crystal	space group	case	method	remark	result	experiment
HfWS2Se2	#156	external pressure of 0.5 GPa	PBE+D3(BJ)	-	mean atomic volume 20.3 Å^3/atom	-
TiSiO4	F-43m	-	DFT (r2SCAN)	doubtful	directionally averaged hole effective mass (harmonic mean) 1.642 m_e	-
Y3Sc2GaN6	Cm	-	DFT (PBEsol)	-	mean atomic volume 12.6 Å^3/atom	-
ZrTa4C5	#12	-	PET-OMat-S (machine-learned potential)	-	ΔE_f -0.72 eV/atom	-
matlockite (PbFCl)	P4/nmm	-2.25% biaxial strain in the (001) plane, other dimensions held	DFT (PBEsol)	without LO-TO splitting	highest-frequency Γ mode without LO–TO splitting 300 1/cm	-
ordered HgS0.5Te0.5	#115	[001] axis strained uniaxially by +1%	DFT (PBEsol)	-	mean atomic volume 29.9 Å^3/atom	-
ordered Mg0.25Zn0.75O	#38	(010) biaxial strain, ε = -3.6%	PBE+D3(BJ)	-	calculated bandgap 1.27 eV	Mg0.25Zn0.75O (alloy, P63mc): band gap = 3.83 eV (film, optical absorption)
ordered Mg0.4Zn0.6Te	#160	-	MACE-MPA-0 (machine-learned potential)	-	mean atomic volume 31.8 Å^3/atom	-
Cu2MnSnO4	Pmn21	-	PBE+U	-	ΔE_f -1.32 eV/atom	-
HfMn3Fe3SiGe5	#3	(100) biaxial strain, ε = +1.6%	DFT (PBEsol)	-	net spin moment 0.76 μ_B/atom	-
ordered MoSe1.5Te0.5	#164	-	HSE06@PBE	-	calculated bandgap 0.86 eV	MoSe1.5Te0.5 (alloy, P63/mmc): optical gap = 1.42 eV (1 layer, photoluminescence peak)
TeSe	C2	C2 order with 33% unlike pairs	DFT (PBE)	-	mean atomic volume 33.5 Å^3/atom	-
Zn2BiNbN4	Pm	+1.5% biaxial strain in the (010) plane, other dimensions held	DFT (PBEsol)	-	energy difference ΔE with respect to the unstrained lattice 4.705 meV/atom; average in-plane stress (σ_xx + σ_yy)/2 (tensile > 0) 3.996 GPa	-
BeGeCTe	#24	-	PET-MAD-S 1.6 (machine-learned potential)	-	ΔE_f 0.38 eV/atom	-
La2FeTiS6	#225	external pressure of 3 GPa	DFT (r2SCAN)	-	calculated bandgap 0.20 eV	-
ordered InP0.5Sb0.5	#115	-	DFT-LDA	doubtful: it includes the strain energy of another functional's geometry	ΔE_f -0.07 eV/atom	-